Simulation summary

Within r²SCAN, Y3Sc2InN6 (P3m1) is found to have a heat of formation of -1.70 eV atom⁻¹.

Sc3Al2N5 (I4/mmm) was studied in MACE-MPA-0 (machine-learned potential), where its heat of formation equals -1.58 eV atom⁻¹.

Within vdW-DF-cx, MoPt2-type VPt2 (Immm) is found to have a heat of formation of -0.57 eV atom⁻¹. In the lab, VPt2 (Immm) shows a formation enthalpy of -111.6 kJ/mol (direct synthesis calorimetry at 1473 K).

hexagonal Co2Ge (P63/mmc) was studied in revPBE (remark: doubtful: it includes the strain energy of another functional's geometry), where its heat of formation equals -0.01 eV atom⁻¹.

Within PBE, BiGaO3 (Pm-3m) (remark: doubtful: it includes the strain energy of another functional's geometry) is found to have a heat of formation of -1.27 eV atom⁻¹.

ordered ZnS0.75Se0.25 (P3m1) was studied in MS2 (remark: doubtful: it includes the strain energy of another functional's geometry), where its heat of formation equals -0.76 eV atom⁻¹.

Within LDA, CdTaVO6 (P-1) is found to have a heat of formation of -2.58 eV atom⁻¹.

elpasolite Cl6Cs2LaNa (Fm-3m) was studied in PET-OMAD-S (machine-learned potential), where its heat of formation equals -2.02 eV atom⁻¹. In experiments on it, the formation enthalpy is -2391 kJ/mol (ideal cryolite (elpasolite), cubic, single crystal, 298 K, solution calorimetry with thermochemical cycle).

CHfN2Ti2 (P3m1) was studied in PBEsol (remark: doubtful: it includes the strain energy of another functional's geometry), where its heat of formation equals -1.60 eV atom⁻¹.

Within PBE, CdHfIn2O6 (P-6m2) is found to have a heat of formation of -1.79 eV atom⁻¹.

Within PBEsol, ordered InP0.8Sb0.2 (I-4) is found to have a heat of formation of -0.16 eV atom⁻¹.

Within LDA, Cu2PbS5Sn (P3m1) is found to have a heat of formation of -0.30 eV atom⁻¹.

ordered Mg0.25Cd0.75O (Pm) was studied in PBE (remark: doubtful: it includes the strain energy of another functional's geometry), where its heat of formation equals -1.30 eV atom⁻¹.

InGaSb2 (F-43m) was studied in PET-MAD-S 1.6 (machine-learned potential), where its heat of formation equals -0.21 eV atom⁻¹.

Within PBEsol, Ag3InO2 (Cmme) is found to have a heat of formation of -0.18 eV atom⁻¹.

Within PBE, MgGeN2 (R3m) (remark: doubtful: it includes the strain energy of another functional's geometry) is found to have a heat of formation of -0.36 eV atom⁻¹.

Within optB88-vdW, SSeSn (P2/m) is found to have a heat of formation of -0.50 eV atom⁻¹.

Within PET-OMat-S (machine-learned potential), 12R-I2Pb (remark: doubtful: it includes the strain energy of another functional's geometry) is found to have a heat of formation of -0.79 eV atom⁻¹. As measured, I2Pb (trigonal, P-3m1) has a formation enthalpy of -175.5 kJ/mol (298 K).

Within PBEsol, CrO12W3 (Pmmm) (remark: doubtful: it includes the strain energy of another functional's geometry) is found to have a heat of formation of -1.90 eV atom⁻¹.

GaInO3 (R-3c) was studied in SevenNet-0 (machine-learned potential), where its heat of formation equals -1.61 eV atom⁻¹.

Within r²SCAN, Ge2PdPt (P2_1) (remark: doubtful: it includes the strain energy of another functional's geometry) is found to have a heat of formation of -0.26 eV atom⁻¹.

ordered Ga0.5Al1.5O3 (Cm) was studied in PBE, where its heat of formation equals -2.68 eV atom⁻¹.

PtTiN2 (R-3m) was studied in PBEsol, where its heat of formation equals -0.17 eV atom⁻¹.

HfZr2N3 (P-3m1) was studied in PET-OMAD-S (machine-learned potential), where its heat of formation equals -1.97 eV atom⁻¹.